DFT results

ordered AlAs0.75Sb0.25 (space group Cm) (under biaxial strain of +1.5% in the (010) plane) was studied in PBEsol, where its maximum first-shell As–neighbour separation r_max equals 2.528 Å and its strain along the (010) plane normal equals -0.894 %.
Ba3Si4 (space group P42/mnm) (+1.5% biaxial strain in the (110) plane, other dimensions held) was studied in PBEsol, where its strain energy E_s equals 3.359 meV/atom and its ⟨σ_∥⟩ (tension positive) equals 1.267 GPa.
ordered Sn0.4Ge0.6Te (space group Cm) was studied in PBE, where its volume equals 30.1 A^3/atom.
An isolated sheet of ordered W0.5Mo0.5Se1.5Te0.5 (+1.5% in-plane uniaxial strain perpendicular to the shortest lattice vector, other dimensions fixed) was studied in PBEsol, where its CBM effective mass equals 0.49 m0.
Within r2SCAN+D3(BJ), ordered Ta0.5Nb0.5MoS4 (space group Pm) (uniaxial strain ∥ [010]: -3.6%) is found to have an a-axis length of 5.707 Å, a b-axis length of 3.141 Å, a c lattice constant of 12.26 Å, a density of 5.530 g cm⁻³, a mean nearest-neighbour (NN) spacing of 2.409 Å and a d_min(Ta–first shell) of 2.419 Å.
Ru3Cu4Al3 (space group Pm) (at 5 gigapascals) was studied in PBEsol, where its density of states within about 0.2 eV of the Fermi energy equals 0.498 states/eV per atom.
Within PET-MAD-S 1.6 (machine-learned potential), LiBiH6 (space group R-3) is found to have a volume of 11.2 A^3/atom.
Within PBE+D3(BJ), WZrSSe3 (space group P3m1) (at the lattice parameters of WMoSSe3) is found to have a density of states within about 0.2 eV of the Fermi energy of 0.408 states/eV per atom.
Within SCAN, MgTiNi2Bi2 (space group R3m) (under biaxial strain of +2% in the (0001) plane) is found to have a calculated energy gap of 0.19 eV.
A-type La2O3 (under biaxial strain of -2.4% in the (0001) plane) was studied in MS2 (remark: without LO-TO splitting), where its highest Γ-point phonon frequency equals 446 cm-1. When unstrained La2O3 (P-3m1) is measured, the highest zone-centre phonon is 408 cm⁻¹ (single crystal, Raman spectroscopy).
KSbSe2 (space group P2/c) (+4.5% uniaxial strain along [001]) was studied in PET-OMat-S (machine-learned potential), where its strain energy E_s equals 6.734 meV/atom and its stress along the uniaxial loading direction (positive for tension) equals 1.351 GPa.
α-Na2IrO3 (-4.5% (001) biaxial strain, out-of-plane dimension fixed) was studied in SevenNet-0 (machine-learned potential), where its strain energy E_s equals 35.20 meV/atom and its ⟨σ_∥⟩ (tension positive) equals -11.51 GPa.
Within PET-OMat-S (machine-learned potential), LuRu3B2 (space group P6/mmm) (+3% biaxial strain in the (0001) plane, other dimensions held) is found to have a strain energy E_s of 34.84 meV/atom and a ⟨σ_∥⟩ (tension positive) of 13.29 GPa.
Within PBEsol, La2ZnPbSi2 (space group Imm2) (at the lattice parameters of La2HgPbSi2) is found to have a density of states within about 0.2 eV of the Fermi energy of 0.422 states/eV per atom.
NaSr2SiI (space group P4mm) (uniaxial strain ∥ [001]: +2%) was studied in PBEsol+D3(BJ), where its volume equals 40.0 A^3/atom.
GaSc3O6 (space group R3) was studied in r²SCAN, where its volume equals 11.2 A^3/atom.
Within LDA, GdRu2 (space group Fd-3m) is found to have an a-axis length of 7.414 Å, a density of 11.71 g cm⁻³, a mean nearest-neighbour (NN) spacing of 2.772 Å, a d_min(Gd–first shell) of 3.074 Å and a maximum first-shell Gd–neighbour separation r_max of 3.211 Å.
ordered Zr0.5Ti0.5O2 (space group Pc) was studied in SCAN (remark: doubtful), where its directional harmonic mean hole mass ⟨1/m_h*⟩⁻¹ equals 3.001 m0.
Within PBE, rhombohedral NaNbO3 (space group R3c) is found to have a polycrystalline shear wave velocity of 3.135 km s⁻¹ and a Debye temperature Θ_D from the average sound velocity of 452.2 K.
Within PBEsol, ordered Sc0.5In0.25Al0.25N (space group R-3m) (+2.4% (0001) biaxial strain, out-of-plane dimension fixed) is found to have a calculated energy gap of 1.31 eV.
CeNi2Si2 (space group I4/mmm) (at the lattice parameters of CeNi2As2) was studied in PBEsol (remark: doubtful), where its density of states within about 0.2 eV of the Fermi energy equals 1.452 states/eV per atom.
Within PBEsol, InBSb2 (space group P-4m2) is found to have a heat of formation of 0.40 eV per atom.
Within CHGNet 0.3.0 (machine-learned potential), Sr2HfZrO6 (space group I4/m) (-0.5% biaxial strain in the (001) plane) is found to have a strain energy E_s of 0.505 meV/atom and a ⟨σ_∥⟩ (tension positive) of -1.163 GPa.
Within LAK, W2MoGeSi5 (space group Cm) (remark: doubtful: it includes the strain energy of another functional's geometry) is found to have a heat of formation of -0.19 eV per atom.
CaY6Au (space group P-6m2) was studied in PET-OMAD-S (machine-learned potential), where its volume equals 28.4 A^3/atom.
Within MACE-MPA-0 (machine-learned potential), Sc2GaN3 (space group P-3m1) is found to have an elastic tensor component C44 of 99.36 GPa, a Poisson's ratio (Voigt–Reuss–Hill average) of 0.263, a longitudinal sound speed in the polycrystalline material of 8.325 km s⁻¹, a polycrystalline shear wave velocity of 4.724 km s⁻¹ and a Debye temperature Θ_D from the average sound velocity of 706.1 K.
Within Tersoff (force field), Si11C (space group Pm) (+1% biaxial strain in the (001) plane) is found to have a volume of 18.2 A^3/atom.
TaNb2N3 (space group P-6m2) was studied in r²SCAN, where its volume equals 10.8 A^3/atom.
SnPt2S3Se3 (space group P3m1) was studied in PBE0@PBE, where its calculated E_g (direct) equals 2.058 eV.
Within PBEsol, an isolated sheet of GeSb2Te4 (remark: doubtful) is found to have an electron affinity of 4.40 eV.
Within SCAN, Hf2ZrGeO8 (space group P2) is found to have a calculated energy gap of 4.32 eV.
GaB3N2P2 (space group Amm2) was studied in PET-MAD-S 1.6 (machine-learned potential), where its volume equals 10.4 A^3/atom.